Calculated properties

BaSrTi2O6 (Pm); vdW-DF-cx; calculated smallest direct gap: 2.357 eV [observed: BaSrTi2O6 (alloy, Pm-3m): smallest direct gap = 3.96 eV (film, optical transmittance)]
Cd₅Sn (R32); DFT-PBE (remark: without LO-TO splitting); top optical phonon: 119 cm⁻¹
SrPtAs (P6₃/mmc), ε_[1-100] = -1.2%, uniaxial; PET-OMat-S (machine-learned potential) (remark: without LO-TO splitting); top optical phonon: 205 cm⁻¹
NaLaHf₂O₆ (I-42m), biaxially strained by +1% in the (110) plane; DFT-PBE; volume: 13.7 Å³ per atom
WMoN₂ (Pmm2); DFT-PBE; volume: 10.3 Å³ per atom
Sb₂S₃, nanosheet, biaxial strain ε_∥ = +1.5%; DFT-PBE; ionization potential: 5.41 eV
WReS₃Se, nanosheet, ΔL/L_0 = +3% along the in-plane direction orthogonal to a shortest lattice vector, other dimensions clamped; DFT-PBE (remark: doubtful: the cell may not be fully relaxed); work function: 4.03 eV
BaVS₃ (P6₃/mmc), [0001], [1-100] shear strain component = +3%; DFT-PBEsol; net moment: 0.14 μB per atom
LuScTa₂O₈ (P2); DFT-PBEsol; mean electron mass: 1.70 electron masses
BiGaSe₂Te (P3m1), at a pressure of 1 GPa; r²SCAN+D3(BJ); change in volume: -2.714 %
WSeTe, nanosheet; DFT-PBE; calculated smallest direct gap: 1.351 eV
Pb₂Hg₂S₃Se (R3m); r²SCAN+rVV10; energy of formation: -0.31 eV per atom
GeSSe (P3m1); PBE+D3(BJ) (remark: without LO-TO splitting); top optical phonon: 349 cm⁻¹
Cs₂TlMnH₆ (Fm-3m); MS2; calculated band gap: 0.00 eV
InGa₃Se₃S (P3m1), biaxially strained by +1% in the (0001) plane; rev-vdW-DF2; hole mass (harmonic mean over directions): 0.146 m_e; energy relative to the unstrained cell: 1.378 meV/atom; mean in-plane stress, positive in tension: 0.950 GPa
RuRh (C2), (010) biaxial strain, ε_∥ = +1%, ε_⊥ = 0; PET-OMAD-S (machine-learned potential); energy relative to the unstrained cell: 6.069 meV/atom; mean in-plane stress, positive in tension: 7.071 GPa
YInGa₂O₆ (Cm); SevenNet-l3i5 (machine-learned potential); shear modulus (Hill average): 51.86 GPa; Young's modulus (Hill average): 134.2 GPa; Poisson's ratio (Hill average): 0.294; longitudinal speed of sound in a polycrystal: 5.587 km/s; transverse speed of sound in a polycrystal: 3.018 km/s; elastic Debye temperature: 428.6 K
L10 NiCu (P4/mmm); LDA (VWN); calculated band gap: 0.00 eV
Cd₄Te₃Se (P-43m), biaxially strained by -1% in the (111) plane; bond-order (force field); energy relative to the unstrained cell: 1.560 meV/atom; mean in-plane stress, positive in tension: -0.770 GPa
Ge₃SeTe₂ (C2/m); DFT (r2SCAN) (remark: doubtful: the gap is so narrow that the bands may be inverted); hole mass (harmonic mean over directions): 0.020 m_e
RbPbBr₂I (P4/mmm); PBE+D3(BJ); volume: 43.9 Å³ per atom
TiCrS₂ (P-3m1); MACE-MPA-0 (machine-learned potential); volume: 15.3 Å³ per atom
MgZnTe₂ (P3m1); DFT-PBE (remark: without LO-TO splitting); top optical phonon: 274 cm⁻¹
MgTe (P6422); PBE+D3; volume: 30.1 Å³ per atom [observed: MgTe (P63mc): volume = 32.42 Å³/atom (diffraction)]